Simulation summary

TeAsBr [P3m1]
functional: HSE06+D3(BJ)
average volume per atom: 26.8 Å3/atom

Ti₃S₃Se₂Te [R3]
functional: rVV10
average volume per atom: 22.2 Å3/atom

AlAgB₄ [Immm]
functional: RPA@r2SCAN
ΔHf: 0.30 eV atom⁻¹

Al₂FeMn [P4/mmm], under biaxial strain of +2% in the (100) plane, other dimensions fixed
functional: r²SCAN
total magnetic moment per atom: 1.24 μ_B/atom
expt.: unstrained Al2FeMn (alloy, Pm-3m): saturation moment per atom = 0.4725 μB (5 K, vibrating sample magnetometry)

Sn₂Ge₄Si₃C₃ [P1]
functional: HSE
calculated band gap: 0.00 eV

Cu2CdSnSeS3 [Cm]
functional: r2SCAN+D3(BJ)+SOC
average volume per atom: 21.6 Å3/atom

MgGeN₂ (magnesium germanium nitride) [P3m1]
functional: r²SCAN
remark: doubtful
hole effective mass mh* harmonically averaged over directions: 0.633 m0

Hg2GeTe4 [I-4], +3.38% shear strain between [001] and [100]
functional: vdW-DF3-opt1
E_strain: 2.128 meV per atom
shear stress: 0.628 GPa

InTlRb₂O₄ [P2/m]
functional: r2SCAN+D4
ΔHf: -1.46 eV atom⁻¹

LiSbO₂ [C2/c]
functional: DD-r2SCANH
calculated direct band gap: 4.651 eV

Rb₂GeCl₂Br₄ [C2/m]
functional: GGA-PBEsol
remark: without LO-TO splitting
highest optical phonon frequency at Γ: 290 1/cm

Ir₂Mn [Cmmm], +1.2% [010] uniaxial strain
functional: GGA-PBEsol
average volume per atom: 13.3 Å3/atom

HgGa₂Se₄ (mercury selenogallate) [P4̄2m]
functional: PET-OMat-S (machine-learned potential)
lowest zone-centre optic mode frequency (negative when imaginary): 38.83 1/cm

ordered Sn₀.₁₂₅Ge₀.₁₂₅Si₀.₇₅ [Pmm2], pressure: 2 GPa
functional: HSE
lowest zone-centre optic mode frequency (negative when imaginary): 76.24 1/cm

Al₈CuRhW₂ [P312]
functional: MACE-MPA-0 (machine-learned potential)
isotropic shear modulus μ (Hill approximation): 49.17 GPa
Young's modulus E in the Hill approximation: 132.2 GPa
elastic stiffness coefficient c11: 177.9 GPa
elastic stiffness coefficient c12: 121.6 GPa
elastic stiffness coefficient c13: 103.0 GPa
elastic stiffness coefficient c33: 281.1 GPa

MoNb₂O₈ [P1], +2.4% isotropic strain within the (001) plane
functional: optB86b-vdW
calculated direct band gap: 2.682 eV

SrN (strontium mononitride) [C2/m]
functional: r2SCAN+SOC
electronic density of states near the Fermi level (within about 0.4 eV): 0.450 states/eV per atom

AgBaIBr₂ [C2/m]
functional: PET-OMat-S (machine-learned potential)
isotropic shear modulus μ (Hill approximation): 6.96 GPa
Young's modulus E in the Hill approximation: 18.70 GPa
highest zone-center phonon frequency of the computed cell: 134.4 1/cm
formation energy referenced to the C2/m phases of BaAgI₃ and BaAgBr₃: 11.10 meV per atom
VRH Poisson's ratio: 0.344
longitudinal wave speed cL in a polycrystal: 2.507 km/s

V₄Nb₂N₃ [C2]
functional: HSE
remark: without LO-TO splitting
highest optical phonon frequency at Γ: 739 1/cm

CuPt₅ [Cmmm]
functional: MACE-MPA-0 (machine-learned potential)
ΔHf: -0.07 eV atom⁻¹

LiCo₅ [P4/mmm]
functional: HSE
electronic density of states near the Fermi level (within about 0.2 eV): 0.475 states/eV per atom
spin polarization around the Fermi energy: -56.61 %
maximum local spin moment: 2.066 μB

La₂SeSHF [P3m1], periodic 1/1 multilayer
functional: GGA-PBEsol
ΔHf: -2.34 eV atom⁻¹

La2InTe [Cmcm]
functional: BEEF-vdW
electronic density of states near the Fermi level (within about 0.2 eV): 0.862 states/eV per atom

Pd₅Ti₃ [P4/mmm]
functional: optB88-vdW
calculated band gap: 0.00 eV

B4P3Sb [P3m1], +1% uniaxial strain along [1-100]
functional: GGA-PBEsol
lowest zone-centre optic mode frequency (negative when imaginary): 104.0 1/cm

GaBP₂ [R3m]
functional: HSE03
calculated direct band gap: 1.920 eV

SrFe2SiP [I4mm]
functional: GGA-PBEsol
average volume per atom: 15.8 Å3/atom

Pb₃GeS₃Se [R3m]
functional: HSE
calculated direct band gap: 0.782 eV

Pt₂TiMgSr [I4̄m2]
functional: r²SCAN
electronic density of states near the Fermi level (within about 0.2 eV): 0.794 states/eV per atom
ħω_p (directional average): 2.786 eV
in-plane Drude plasma frequency: 2.983 eV
c-axis Drude plasma frequency: 2.345 eV
ρ × λ (directional average): 19.61 10⁻¹⁶ Ω m²
(ρλ)_ab: 17.01 10⁻¹⁶ Ω m²

3R-tantalum(IV) selenide, pressure: 6 GPa
functional: HSE06+D3(BJ)
electronic density of states near the Fermi level (within about 0.2 eV): 0.579 states/eV per atom
⟨vF⟩: 3.890 10⁵ m/s

NaLiSO₄ (sodium lithium sulfate) [I4̄]
functional: MACE-MPA-0 (machine-learned potential)
elastic stiffness coefficient c44: 14.49 GPa
VRH Poisson's ratio: 0.337
longitudinal wave speed cL in a polycrystal: 5.117 km/s
shear sound speed (polycrystalline): 2.538 km/s
Debye temperature (elastic): 350.4 K

CuMgNaF₆ [P312]
functional: GGA-PBEsol
total magnetic moment per atom: 0.22 μ_B/atom